First-principles data

HSE06 hybrid DFT gives trigonal NaLiIrCl6 (P-31c, No. 163) a computed VBM–CBM gap of 0.90 eV.
HSE06 hybrid DFT gives monoclinic CaNiSi4O10 (P2, No. 3) a computed VBM–CBM gap of 3.65 eV.
r2SCAN+rVV10 gives monoclinic Sn4GeSe6 (Cc, No. 9) a computed VBM–CBM gap of 0.80 eV.
r2SCAN meta-GGA predicts that tetragonal LaSnGe2 (P4/mmm, No. 123) has a computed VBM–CBM gap of 0.00 eV.
As measured, CoPS (pyrite-type derivative, tetragonal) has a band gap of 0.4 eV (298 K). HSE06 hybrid DFT predicts that CoPS (Pbca) has a computed VBM–CBM gap of 1.89 eV.
r2SCAN+rVV10 predicts that tetragonal La8SiBi5 (I-4, No. 82) has a computed VBM–CBM gap of 0.00 eV.
HSE06 hybrid DFT predicts that orthorhombic Li2SO4 (dilithium sulfate) (Cmcm, No. 63) has a computed VBM–CBM gap of 8.31 eV.
HSE06 hybrid DFT gives trigonal CsNiSbCl6 (P312, No. 149) a computed VBM–CBM gap of 3.44 eV.
HSE06 hybrid DFT predicts that rhombohedral AgTi4Se8 (R-3m, No. 166) has a computed VBM–CBM gap of 0.00 eV.
HSE06 hybrid DFT predicts that monoclinic Ba2CoBr6 (P21/c, No. 14) has a computed VBM–CBM gap of 3.85 eV.
r2SCAN meta-GGA predicts that orthorhombic V2Ga (Pnma, No. 62) has a computed VBM–CBM gap of 0.00 eV.
HSE06 hybrid DFT predicts that sanguite (KCuCl3) (P21/c) has a computed VBM–CBM gap of 2.93 eV.
HSE06 hybrid DFT predicts that orthorhombic RbNaPdSb2 (Cmcm, No. 63) has a computed VBM–CBM gap of 0.00 eV.
HSE06 hybrid DFT predicts that monoclinic BaNiRuO6 (C2, No. 5) has a computed VBM–CBM gap of 1.29 eV.
r2SCAN meta-GGA gives tetragonal Ca4Pd3Pt (P4/mmm, No. 123) a computed VBM–CBM gap of 0.00 eV.
r2SCAN+rVV10 predicts that monoclinic Cs2VTeSe2 (C2/m, No. 12) has a computed VBM–CBM gap of 0.81 eV.
r2SCAN meta-GGA predicts that monoclinic Am(HF)(BF4)2F (P21/m, No. 11) has a computed VBM–CBM gap of 0.58 eV.
HSE06 hybrid DFT gives monoclinic MgCl2·10H2O (C2/m, No. 12) a computed VBM–CBM gap of 6.54 eV.
HSE06 hybrid DFT predicts that monoclinic BaAcAlS4 (P21/m, No. 11) has a computed VBM–CBM gap of 2.86 eV.
r2SCAN meta-GGA gives tetragonal YMgPd4Ga2 (P4/mmm, No. 123) a computed VBM–CBM gap of 0.00 eV.
r2SCAN meta-GGA gives orthorhombic La6PtZn5 (Cmmm, No. 65) a computed VBM–CBM gap of 0.00 eV.
HSE06 hybrid DFT predicts that Mn3Cr4CmO12 (Im-3) has a computed VBM–CBM gap of 3.13 eV.
When Zn3Ta2O8 (C2/c) is measured, the band gap is 4.5 eV (powder, UV-Vis diffuse reflectance). HSE06 hybrid DFT predicts that monoclinic Zn3Ta2O8 (C2/c, No. 15) has a computed VBM–CBM gap of 5.46 eV.
HSE06 hybrid DFT predicts that orthorhombic K2C2O4 (potassium ethanedioate) (Pbam, No. 55) has a computed VBM–CBM gap of 4.43 eV.
HSE06 hybrid DFT predicts that monoclinic Rb2K3IO6 (C2/m, No. 12) has a computed VBM–CBM gap of 3.55 eV.
r2SCAN meta-GGA predicts that Na2ZnSiS4 (I-4) has a computed VBM–CBM gap of 3.89 eV.
HSE06 hybrid DFT gives orthorhombic Ga2SeS2 (Imm2, No. 44) a computed VBM–CBM gap of 1.66 eV.
HSE06 hybrid DFT gives hexagonal Na3La5Cl18 (P-6, No. 174) a computed VBM–CBM gap of 5.74 eV.
HSE06 hybrid DFT gives triclinic RbUH2Br8 (P-1, No. 2) a computed VBM–CBM gap of 2.81 eV.
HSE06 hybrid DFT predicts that triclinic Ba3SrSb2O9 (P-1, No. 2) has a computed VBM–CBM gap of 5.13 eV.
HSE06 hybrid DFT gives Ca10V6O25 (P-3) a computed VBM–CBM gap of 4.00 eV.
r2SCAN meta-GGA predicts that hexagonal La3PdGa3Ge2 (P-62m, No. 189) has a computed VBM–CBM gap of 0.00 eV.